Task: estimate the HSE result for Pt5AgZn6(0 1 0) (No. 65) (18.0 Å film) (remark: doubtful: it includes the strain energy of another functional's geometry).
Answer: surface energy 1.6 J m⁻²

Q: What does HSE give for Pt4Cu3Al3(11-20) (No. 156) (8.3 Å film)?
A: The E_vac − E_F is 4.6 eV.

Q: What does rVV10 give for an Ag_Sb center (site 3 of 3) in delta-Sb2Te (4.17% Ag)?
A: The near-Fermi-level density of states (DOS, window half-width ≈ 0.4 eV) is 0.286 states/eV per atom.

Q: What does GGA-PBEsol give for a neutral H_i center in Pd3As (No. 1) (32-atom cell)?
A: The near-Fermi-level density of states (DOS, window half-width ≈ 0.4 eV) is 0.390 states/eV per atom.

Task: estimate the PET-OMat-S (machine-learned potential) result for SrPb4Se5 (No. 71).
Answer: cell volume per atom 30 Å³/atom

Q: What does r²SCAN give for Pt2NiZn (No. 139)?
A: The near-Fermi-level density of states (DOS, window half-width ≈ 0.4 eV) is 0.631 states/eV per atom, the spin polarisation in the vicinity of the Fermi level is -58.04 % and the maximum atom-resolved spin moment is 1.040 μB.

Task: estimate the SevenNet-l3i5+D3(BJ) (machine-learned potential) result for S substituting for P in Ba2MgP2 (Ibam) (1 in 12).
Answer: energy of substitution -1.7 eV

Task: estimate the r²SCAN result for L12 Ni3Fe (Pm-3m).
Answer: cell volume per atom 11 Å³/atom
As measured, Ni3Fe (Pm-3m) has a volume of 11.14 Å³/atom (diffraction).

Q: What does r²SCAN give for Cu substituting for Fe in Li2FeBr4 (Cmmm) (1 in 4)?
A: The net magnetic moment of the simulation cell (spin only) is 13 μB and the maximum atom-resolved spin moment is 3.725 μB.

Task: estimate the LDA result for SrAg2Te2 (No. 139).
Answer: heat of formation -0.7 eV/atom

Task: estimate the M08-SO result for a Mn_Cd center in CdCN2 (No. 166) (1 in 13).
Answer: calculated width of the largest electronic gap close to E_F 5.788 eV, calculated ε(lowest unoccupied) − ε(highest occupied) 5.788 eV, net magnetic moment of the simulation cell (spin only) 5 μB and maximum atom-resolved spin moment 4.567 μB

Task: estimate the MACE-MPA-0+D3(BJ) (machine-learned potential) result for a Cu_Zn center in CdSnZnO3 (No. 11) (1 in 4) (remark: doubtful: it relaxed to a cell whose proportions differ from the given one's by over 8%).
Answer: energy of substitution 1.8 eV